We ran G0W0@r²SCAN on Ag3Zn5Al3 (P3m1) (start: r²SCAN) and found that its G0W0 electron lifetime at 2 eV is 17.9 fs, its electron inelastic mean free path λ at 2 eV in the G0W0 approximation is 15.8 nm, its τh at 2 eV (G₀W₀) is 11.3 fs, its inelastic mean free path (IMFP) of 2 eV holes from G₀W₀ is 11.3 nm and its electron inelastic mean free path λ at 5 eV in the G0W0 approximation is 4.4 nm.
When AlP (P63mc) (temperature: 300) is calculated with r²SCAN+rVV10, the r2SCAN Boltzmann-transport lattice thermal conductivity κl along the best-conducting direction at 300 K is 90.65 W m⁻¹ K⁻¹, the average LTC at 300 K excluding isotope scattering, from r2SCAN Boltzmann transport calculations is 85.84 W m⁻¹ K⁻¹, the proportion of heat-carrying phonon scattering due to four-phonon interactions in an r2SCAN BTE calculation at 300 K is 8.0 %, the MFP below which phonons contribute 50% of κ_lat at 300 K (r²SCAN, BTE) is 234.0 nm, the lattice thermal conductivity along the a axis at 300 K from the Boltzmann transport equation with r2SCAN is 90.65 W m⁻¹ K⁻¹ and the lattice contribution to the thermal conductivity along b at 300 K (Boltzmann transport, r2SCAN meta-GGA) is 90.65 W m⁻¹ K⁻¹. In the lab, AlP (sphalerite, F-43m) shows a thermal conductivity of 92 W/(m K) (300 K).
When lithium beryllium silicate (I-4) is calculated with r2SCAN, the calculated density is 2.72 g/cm³, the energy relative to the most stable decomposition products is 18 meV per atom and the cohesion energy is 5.69 eV/atom. In experiments on Li2BeSiO4 (liberite, Pc), the density is 2.69 g/cm³ (from X-ray cell).
When MoBO3 (R-3c) (temperature: 300, grain: 20) is calculated with r²SCAN+U (remark: without scattering by spins), the largest principal value of the r2SCAN+U BTE lattice thermal conductivity tensor at 300 K is 39.17 W m⁻¹ K⁻¹, the average lattice thermal conductivity of the isotopically pure crystal at 300 K (BTE, r2SCAN+U) is 40.66 W m⁻¹ K⁻¹, the a-axis lattice thermal conductivity κ_lat at 300 K (r2SCAN+U, phonon BTE) is 39.17 W m⁻¹ K⁻¹, the lattice contribution to the thermal conductivity along b at 300 K (Peierls–Boltzmann equation, r2SCAN with a Hubbard U correction) is 39.17 W m⁻¹ K⁻¹ and the c-axis lattice thermal conductivity at 300 K from the Boltzmann transport equation with r2SCAN+U is 34.44 W m⁻¹ K⁻¹.
When sodium disilicate (P21) is calculated with HSE06, the calculated smallest valence-to-conduction band separation at the same k-point is 6.37 eV.
We ran r2SCAN on a copper(311) slab and found that its electron work function is 4.47 eV. Measurements on it find a work function of 4.42 eV ((311) face).
When a BeCd2ZnAs8(110) slab (P-1) is calculated with r²SCAN+rVV10, the surface energy σ is 0.52 J m⁻².
When YAgTe2 (P3m1) is calculated with r²SCAN+rVV10, the average volume per atom is 31.3 Å^3/atom.